First-principles data

S₂Sb₂Te (R3̄m, rhombohedral), nanosheet, 2-layer
functional: HSE06+D3
calculated band gap: 1.42 eV

AgAlCd₂S₄ (Ama2, orthorhombic)
functional: r2SCAN+D3(BJ)
hole mass (harmonic mean over directions): 0.498 m_e

alpha-As₂Te₃, molybdenum-on-arsenic substitution (6-fold site), 25% Mo-doped
functional: rev-vdW-DF2
calculated gap between filled and empty levels: 0.000 eV

Al₃CoTi₂ (P6₃/mmc, hexagonal), ruthenium-on-cobalt substitution, 25% Ru-doped
functional: HSE06
density of states within about 0.4 eV of the Fermi level: 0.381 states/eV per atom
spin polarisation near the Fermi level: -0.46 %
net spin moment of the cell: 11.75 μB
largest spin moment on one atom: 1.691 μB

CuPd₉Pt₂ (P4/mmm, tetragonal), neutral interstitial nitrogen atom, 48-atom supercell
functional: PBEsol
density of states within about 0.4 eV of the Fermi level: 1.406 states/eV per atom

B2NP (Pmn21), (100) surface, 10.0 Å film
functional: HISS
remark: doubtful: it includes the strain energy of another functional's geometry
surface energy: 0.02 J/m²

Ba₅S₃SeTe (Cm, monoclinic)
functional: HSE06
density: 4.599 g/cm³
mean distance to the nearest neighbour: 3.189 Å
lattice constant a: 14.67 Å
lattice constant b: 6.615 Å
lattice constant c: 10.39 Å
β of the conventional cell: 134.9 °

GaBNP, neutral Ga-on-B antisite in a sheet, 32-atom cell, from the pure elements
functional: r2SCAN
remark: doubtful: it includes the strain energy of another functional's geometry
formation energy: 1.48 eV

Cs3RbCd2Pb2 (Pm), In substituting for Pb (site 2 of 2), 1 in 8
functional: HSE06
calculated widest gap near the Fermi level: 0.406 eV
calculated gap between filled and empty levels: 0.406 eV
net spin moment of the cell: 1 μB
largest spin moment on one atom: 0.134 μB

Tl2CrF6 (P-3m1), (11-20) surface, 8.7 Å film
functional: r2SCAN
electron affinity: 6.38 eV

CdMg₃Te₄ (Pmm2, orthorhombic)
functional: LDA
calculated band gap: 1.66 eV
observed: CdMg3Te4 (alloy, F-43m): band gap 2.8 eV (film)

CHf₂Mg (R3̄m, rhombohedral)
functional: PBEsol
volume: 17.6 Å³ per atom

Ca2Ir4Ga3Al (P-4m2), Zn substituting for Ga (4-fold site), 1 in 12
functional: HSE06
density of states within about 0.4 eV of the Fermi level: 0.299 states/eV per atom

GeIrMg(100) surface (P4/nmm, tetragonal), 12.2 Å thick
functional: SCAN+rVV10
work function: 4.46 eV

AuLa₂Rh₂ (P4/mbm, tetragonal)
functional: N12
density of states within about 0.2 eV of the Fermi level: 0.657 states/eV per atom

O₃RuV(010) surface (P1̄, triclinic), 16.9 Å thick
functional: r2SCAN
remark: doubtful
magnetic moment: 0.20 μB per atom

Sc2NiIn (P4/mmm)
functional: MACE-MPA-0 (machine-learned potential)
lowest optical phonon at the zone centre (negative if imaginary): 94.87 cm⁻¹

AuIrMg₄Ru₂ (C2/m, monoclinic)
functional: SCAN
calculated band gap: 0.00 eV

auricupride (AuCu₃), yttrium-on-gold substitution, substitution level 1/8
functional: r2SCAN+SOC
remark: doubtful: it includes the strain energy of another functional's geometry
substitution energy: 0.45 eV

Al₂GaRhSc₃Sn₂(010) surface (Amm2, orthorhombic), 6.0 Å thick
functional: r2SCAN
remark: doubtful
density of states within about 0.2 eV of the Fermi level: 0.587 states/eV per atom

AgAlO₈Se₂ (C2/m, monoclinic)
functional: HSE06+BSE
binding energy of the lowest direct exciton: 1.158 eV
refractive index at 589 nm with excitons: 1.792

Bi₂CaO₄ (C2/m, monoclinic)
functional: vdW-DF-C09
volume: 17.2 Å³ per atom

Fe2PtNiN (P4/mmm)
functional: BEEF-vdW
density of states within about 0.4 eV of the Fermi level: 0.822 states/eV per atom
spin polarisation near the Fermi level: -63.82 %
largest spin moment on one atom: 2.685 μB

N₃NbTa₅ (R3, rhombohedral), titanium-on-tantalum substitution (site 3 of 3), substitution level 1/20
functional: HSE06
substitution energy: -1.11 eV